NiBaCl₆ (R-3m, No. 166) | DFT (PBEsol) | formation energy -1.2 eV/atom
Ru₂NbTa₃ (C2/m, No. 12) | MACE-MPA-0 (machine-learned potential) | volume 17 Å³/atom
MnCd₄S₄Se (I-4, No. 82), opposite spins on successive (001) layers | DFT (PBEsol) | volume 24 Å³/atom
Al₄C₂SSe (I-4, No. 82) | RPA@r²SCAN | formation energy -0.8 eV/atom
Pd2As (Cmc21), -1.2% biaxial strain in the (001) plane | r2SCAN meta-GGA | lattice constant a 3.363 Å | lattice constant b 16.67 Å | lattice constant c 6.649 Å | density 10.26 g/cm³ | mean distance to the nearest neighbour 2.526 Å | shortest distance from As to its first shell of neighbours 2.494 Å; vs measured: Pd2As (Cmc21): a = 3.245, b = 16.844, c = 6.576 Å (diffraction, on the paper's own axes); unstrained Pd2As (palladoarsenide, monoclinic, P2/m): density 10.13 g/cm³
InAlTe2 (Cm) | HSE06 hybrid DFT | computed band gap 1.0 eV
La₂SrTe₂F₄ (I4/mmm, No. 139), +1% strain applied along the [001] axis | DFT (PBEsol) | volume 21 Å³/atom
C₁₆H₈Se₃ (P2₁2₁2₁, No. 19) | HSE06+D3(BJ) | mean electron effective mass 2.99 m_e
Zr2GaC (P63/mmc) | DFT (PBEsol) | computed band gap 0.0 eV
Zn₄Ni₂ScY₅ (C2/m, No. 12), +1% isotropic strain within the (001) plane | r2SCAN meta-GGA | lattice constant a 10.02 Å | lattice constant b 7.001 Å | lattice constant c 7.601 Å | density 5.728 g/cm³ | mean distance to the nearest neighbour 2.907 Å | shortest distance from Sc to its first shell of neighbours 2.964 Å
Pb₂Sc₂Mg (P4/mbm, No. 127) | DFT-LDA | density of states within about 0.2 eV of the Fermi level 0.510 states/eV per atom
SnIn₂Se (Pmn2₁, No. 31) | r2SCAN meta-GGA | formation energy -0.3 eV/atom
AlGa₇N₈ (Cm, No. 8), at 8 gigapascals | mBJ | hole mass (harmonic mean over directions) 0.730 m_e
Cd2Zn3Se3Te2 (R3m) | Stillinger-Weber (force field) | volume 27 Å³/atom
PtFe₃ (Immm, No. 71) | mBEEF | net magnetic moment 2.3 μB/atom; vs measured: Fe0.75Pt0.25 (Pm-3m): saturation moment per atom 2.15 μB
Pb₂HgCa₄ (R-3m, No. 166) | N12 | bulk modulus 31 GPa
RhC6N6H3 (P-31m) | rVV10 (remark: doubtful: it relaxed to a cell whose proportions differ from the given one's by over 8%) | computed smallest direct gap 5.105 eV
Al₂Pt₄La (I4/mmm, No. 139) | MACE-MPA-0 (machine-learned potential) | lowest optical phonon at the zone centre (negative if imaginary) -66.35 cm⁻¹
BaBiPO6 (P312) | PBEsol+D3(BJ) | formation energy -1.9 eV/atom
zircon scandium vanadate, -1.2% strain applied along the [001] axis | PET-MAD-S 1.6 (machine-learned potential) | volume 12 Å³/atom; vs measured: unstrained ScVO4 (I41/amd): volume 11.72 Å³/atom (diffraction)
Zr₂BaSrO₆ (P4/mmm, No. 123) | SevenNet-l3i5 (machine-learned potential) | volume 15 Å³/atom
C12H12O4 (C2/m), at 4.5 GPa | HSE06+D3(BJ) (remark: without LO-TO splitting) | highest zone-center phonon frequency 3283 cm-1
Zn2Fe3Ge (R-3m), spins up-up-down | PBEsol+SOC | net magnetic moment 0.2 μB/atom
C₁₂H₁₁Cl₃CoN₆ (P-1, No. 2) | optB86b-vdW | largest spin moment on one atom 2.410 μB
AuSbSn (R-3m, No. 166) | DFT-LDA | formation energy -0.1 eV/atom
GeGaPSe (P3m1, No. 156) | r²SCAN+D3(BJ) | volume 23 Å³/atom
Zn₃Ru₂Y (P6/mmm, No. 191) | DFT-LDA (remark: doubtful: it includes the strain energy of another functional's geometry) | formation energy -0.2 eV/atom
Sn₃Sb (I-42d, No. 122) | SevenNet-0 (machine-learned potential) (remark: without LO-TO splitting) | highest zone-center phonon frequency 110 cm-1
Ta3MoC4 (I4/mmm) | PET-OMAD-S (machine-learned potential) | lowest optical phonon at the zone centre (negative if imaginary) -112.6 cm⁻¹
GaAl₄As₅ (I-4, No. 82) | GFN1-xTB (tight binding) | elastic Debye temperature 309.6 K
AgTi (Fd-3m, No. 227) | EAM (force field) | volume 18 Å³/atom; vs measured: AgTi (P4/mmm): volume 17.17 Å³/atom (diffraction)
rhombohedral selenium (R-3, No. 148) | PBEsol+D3+SOC | mean electron effective mass 0.53 m_e